Calculated properties

PBEsol run on ordered FeGe0.25Si0.75 in R3, biaxial ε_∥ = +1%, (0001) plane finished: elastic strain energy = 3.040 meV/atom, direction-averaged in-plane stress σ_ip (positive for tension) = 4.449 GPa
PBEsol run on carbon dioxide in P6322 finished: mean atomic volume = 8.7 A^3/atom [experimental value: CO2 (Pa-3): volume 14.82 Å³/atom (150 K, diffraction)]
PBE+U run on C2Eu3Pt7 in R-3m finished: a-axis length = 5.648 Å, c-axis length = 22.75 Å
HSE06@PBE run on cubic potassium hexabromoplatinate, at the lattice parameters of K2PtCl6 finished: computed E_g^dir = 1.776 eV
PBEsol run on InN4Sc2Y in I4/mmm, +6.75% [110]/[001] shear strain finished: elastic strain energy = 22.28 meV/atom, shear component of the stress tensor = 8.525 GPa
PBE+D3(BJ) run on In3AlNSb3 in Pmm2, -0.5% biaxial strain in the (001) plane finished: mean atomic volume = 27.9 A^3/atom
LDA run on Cs2SnI6 in Fm-3m finished: formation enthalpy = -1.41 eV per atom
PBE run on CrFeNi2P2 in P-62m finished: mean atomic volume = 11.3 A^3/atom
PET-MAD-S 1.6 (machine-learned potential) run on SnTe2 in Fd-3m, +3% biaxial strain in the (001) plane finished: mean atomic volume = 34.6 A^3/atom
PBEsol run on zinc silicate in Fd-3m, at the lattice parameters of Ni2SiO4 finished: electron band mass = 0.32 m_0
SevenNet-0 (machine-learned potential) run on Ca2OS in P4/mmm finished: B_0 = 67 GPa
r2SCAN run on SnS2, sheet (remark: without LO-TO splitting) finished: highest phonon wavenumber at q = 0 (without LO–TO splitting) = 360 cm-1
LDA run on AlGa2N4Y in Pm finished: m_h* (harmonic average over directions) = 1.705 m_0
SevenNet-l3i5 (machine-learned potential) run on La3ScO6 in R3 finished: formation enthalpy = -3.41 eV per atom
PET-OMat-S (machine-learned potential) run on AgGeMn in I4/mmm (remark: without LO-TO splitting) finished: highest phonon wavenumber at q = 0 (without LO–TO splitting) = 219 cm-1
PET-OMAD-S (machine-learned potential) run on Sn2SbAuS5 in P3m1 finished: mean atomic volume = 22.7 A^3/atom
GW (G0W0@PBEsol) run on tetragonal YOCl in P4/nmm, +1.5% biaxial strain in the (001) plane finished: computed electronic band gap = 6.81 eV
HSE06@PBE run on zinc-blende ZnSe in F-43m finished: computed electronic band gap = 2.52 eV [experimental value: band gap 2.7 eV (bulk)]
PBE run on HfO5W in Pmm2 (remark: doubtful: the gap is so narrow that the bands may be inverted) finished: electron band mass = 1.23 m_0
PBEsol run on AlN2Y in P3m1 finished: ρ = 4.237 g cm⁻³, mean distance to the closest neighbouring atom = 1.978 Å, a-axis length = 3.460 Å, c-axis length = 5.439 Å, average distance from the Y site to its 4 nearest neighbors = 2.187 Å
PBE+D3 run on Al3As2P in P3m1 finished: elastic modulus C13 = 36.75 GPa, elastic modulus C33 = 150.0 GPa, elastic modulus C44 = 38.14 GPa, VRH Poisson's ratio = 0.256, Vickers hardness (empirical model) = 6.535 GPa, longitudinal acoustic velocity (polycrystalline average) = 6.370 km s⁻¹
r2SCAN run on yttrium monotelluride in P63/mmc finished: formation enthalpy = -1.56 eV per atom
MACE-MPA-0 (machine-learned potential) run on CoGe2Mn2Ni in P-6m2 finished: formation enthalpy = -0.24 eV per atom
r2SCAN run on TiW in Cmmm finished: mean density of states in a window of roughly ±0.2 eV centred on E_F = 1.316 states/eV per atom, avg. Fermi velocity v_F = 4.074 10⁵ m/s
SevenNet-0+D3(BJ) (machine-learned potential) run on ordered Hf0.5Zr0.5Ge0.5Si0.5O4 in I-4 finished: VRH shear modulus G = 91.86 GPa, modulus of elasticity (Hill average) = 242.9 GPa, elastic modulus C11 = 389.7 GPa, elastic modulus C12 = 178.3 GPa, elastic modulus C13 = 146.5 GPa, elastic modulus C33 = 337.6 GPa
SevenNet-l3i5 (machine-learned potential) run on Fe3AuZn2 in P-3m1 (remark: without LO-TO splitting) finished: highest phonon wavenumber at q = 0 (without LO–TO splitting) = 209 cm-1
B3LYP run on ordered AgInSe0.5Te1.5 in C2, biaxial ε_∥ = -2.4%, (001) plane finished: computed electronic band gap = 1.27 eV
GLLB-SC run on CdPbSe2 in I4/mcm finished: electron band mass = 0.27 m_0
PBE+U run on GdO8V2Y in I-4m2 finished: a-axis length = 7.260 Å, c-axis length = 6.388 Å
PBE run on MgSnO2 in P4mm (remark: doubtful: it includes the strain energy of another functional's geometry) finished: formation enthalpy = -1.73 eV per atom
HSE06 run on ordered Sc0.5Al0.5N in P3m1, under 3 GPa pressure finished: computed electronic band gap = 4.47 eV
PBE+D3(BJ) run on MoSe8TaW2 in P3m1, biaxial ε_∥ = -3.6%, (0001) plane finished: mean atomic volume = 19.0 A^3/atom